{"formula": "hexagonal TaN", "sg": "P6_3/mmc", "experiment": "volume = 9.89 Å³/atom (diffraction)", "xc": "PET-MAD-S 1.6 (machine-learned potential)", "cell volume per atom [Å³/atom]": 11}
{"formula": "SnSi5C6", "sg": "P3m1", "case": "+1.6% uniaxial strain along [0001]", "xc": "MACE-MPA-0+D3(BJ) (machine-learned potential)", "cell volume per atom [Å³/atom]": 11}
{"formula": "rhombohedral ordered Ga0.5Al0.5N", "sg": "R3m", "case": "at 0.5 GPa", "xc": "DFT-PBE", "cell volume per atom [Å³/atom]": 11}
{"formula": "monoclinic ordered WS1.25Se0.75", "sg": "Pm", "case": "Pm site ordering, fraction of unlike pairs = 45%", "xc": "MACE-MPA-0+D3(BJ) (machine-learned potential)", "cell volume per atom [Å³/atom]": 19}
{"formula": "tetragonal ZrGeO4", "sg": "I4_1/a", "case": "under uniaxial strain of +1.5% in the [001] direction", "experiment": "unstrained ZrGeO4 (I41/a): volume = 10.41 Å³/atom (diffraction)", "xc": "SevenNet-l3i5 (machine-learned potential)", "cell volume per atom [Å³/atom]": 11}
{"formula": "TaNO", "sg": "C2/m", "experiment": "volume = 13.51 Å³/atom (diffraction)", "xc": "PET-MAD-S 1.6 (machine-learned potential)", "cell volume per atom [Å³/atom]": 13}
{"formula": "orthorhombic Mn2CoNi", "sg": "Pmmm", "xc": "DFT-PBE", "cell volume per atom [Å³/atom]": 11}
{"formula": "monoclinic ordered Ge2.5Si0.5N4", "sg": "Pm", "case": "under uniaxial strain of -2% in the [001] direction", "xc": "DFT-PBE", "cell volume per atom [Å³/atom]": 12}